Simulation summary

| Crystal | Space group | Theory | Result | experimental value |
|---|---|---|---|---|
| ZnBaCsF6 | Imma | DFT (r2SCAN) | energy above the convex hull 31 meV/atom; atomisation energy per atom 4.00 eV atom⁻¹; theoretical density 4.41 g/cm3 | - |
| Rb2Sr2TeO6 | C2/m | hybrid DFT (HSE06) | calculated electronic band gap 4.0 eV | - |
| SiC2N6H12F6 | C2/m | r2SCAN+rVV10 | mean atomic volume 9 Å³/atom | volume = 9.50 Å³/atom (293 K, diffraction) |
| Ba3GeSe4 | Pmn2_1 | r2SCAN+rVV10 | distance between the nearest germanium and selenium atoms 2.52 Å; distance between the nearest barium and selenium atoms 3.25 Å | - |